First-principles data

tetragonal Ca$_3$H$_2$I$_4$ (I4/mmm, #139), at 6 gigapascals by GGA-PBEsol → volume 29.5 Å³/atom
TiNb2MoN4 (P3m1), +1% biaxial strain in the (11-20) plane by r²SCAN → volume 10.5 Å³/atom
Ag (elemental silver) by GGA-PBEsol → volume 16.6 Å³/atom; vs experiment: volume 17.06 Å³/atom (diffraction)
hexagonal NaLiSe$_2$ (sodium lithium selenide) (P6$_3$/mmc, #194) by GGA-PBEsol → volume 21.6 Å³/atom
cubic MnPtAgGe (manganese platinum silver germanide) (F$\bar{4}$3m, #216) by PET-OMat-S (machine-learned potential) → volume 16.1 Å³/atom
orthorhombic Zr$_2$S$_3$Se (Imm2, #44) by GGA-PBEsol → volume 23.2 Å³/atom
rock-salt calcium selenide by r2SCAN+D3(BJ)-ATM → volume 25.7 Å³/atom
trigonal MgZnO$_2$ (magnesium zinc oxide) (P$\bar{3}$m1, #164), uniaxial strain ε = -1.2% along [11$\bar{2}$0] by rigid-ion Morse (force field) → volume 9.2 Å³/atom
Ge2Sb2Te5 (Cm), -1.2% uniaxial strain along [010] by GGA-PBEsol → volume 29.5 Å³/atom
rhombohedral ZnSiCl$_6$ (R$\bar{3}$, #148) by MACE-MPA-0 (machine-learned potential) → volume 22.0 Å³/atom
AgInPBr (P2/m), at 6 GPa by GGA-PBEsol → volume 20.0 Å³/atom
orthorhombic PtNi$_3$Si$_4$ (platinum nickel silicide) (Amm2, #38) by GGA-PBEsol → volume 12.1 Å³/atom